Calculated properties

According to HSE06, a neutral vacant hydrogen site (Va_H) in a sheet of V2ZrO6H2 (33-atom cell) (remark: doubtful) has an ionization energy of 7.6 eV.
According to RPBE, stishovite (SiO2) [P42/mnm] has a computed smallest direct gap of 5.113 eV. In experiments on it, the optical gap is 8.75 eV (single crystal, 290 K, optical absorption threshold).
According to PBEsol, the (110) surface of FeNi2 [Pmmm] (6.0 Å film) has a work function of 5.1 eV.
At the PBEsol level, bismuth replacing tellurium (Bi_Te) (next to 1 Ti and 2 V) in a sheet of titanium vanadium telluride (TiVTe4) (1 in 24) shows a density of states within about 0.4 eV of the Fermi level of 0.665 states/eV per atom, a spin polarisation near the Fermi level of 22.90 %, a net spin moment of the cell of 7.794 μB and a largest spin moment on one atom of 1.228 μB.
At the r2SCAN level, scandium gold germanide (ScAuGe) [F-43m] (remark: doubtful: it includes the strain energy of another functional's geometry) shows a formation energy of -0.8 eV/atom.
At the PBEsol level, the InGa2AsSb2(11-20) surface [P3m1] (4.3 Å film) shows an electron affinity of 3.8 eV.
According to PBE+D3(BJ), CuPt-ordered Ga2AsSb (remark: doubtful) has a density of states within about 0.2 eV of the Fermi level of 0.020 states/eV per atom.
According to PBE+D3(BJ), a 2D sheet of Au2SO4 [Fddd] (2 layers) has a cleavage energy of 0.3 J/m2.
At the PBEsol level, hydrogen replacing oxygen (H_O) in GeSiN2O [Cc] (1 in 6) shows a lattice constant a of 9.318 Å, a lattice constant b of 5.669 Å, a lattice constant c of 5.007 Å, a mean distance from the doped site to its 2 nearest neighbours of 1.784 Å and a change in volume per atom of 1.622 %.
According to PBEsol, Sr4TeS3 [Pm-3m] has a formation energy of -2.0 eV/atom.
According to PET-MAD-S 1.6+D3(BJ) (machine-learned potential), aluminum replacing tin (Al_Sn) (site 2 of 4) in Sn4S5Se3 [P3m1] (1 in 12) has a substitution energy of -0.7 eV.
At the PBE level, a neutral vacant silicon site (Va_Si) in beta-SiC (32-atom cell, Si-rich) (remark: doubtful: it includes the strain energy of another functional's geometry) shows a formation energy of 7.7 eV.
According to PBEsol, the CdGeN2(11-20) surface [P3m1] (6.6 Å film) has a surface energy of 0.7 J/m2.
According to PET-OMAD-S (machine-learned potential), the (010) surface of CuIn2 [C2/m] (3.5 Å film) has a surface energy of 0.8 J/m2.
At the PBE+D3(BJ) level, TiHfBrCl7 [P1] (remark: doubtful) shows a mean electron effective mass of 4.80 m_e.
At the LDA+SOC level, a 2D sheet of Pt3S3TeSe2 (remark: doubtful) shows an electron affinity of 4.2 eV.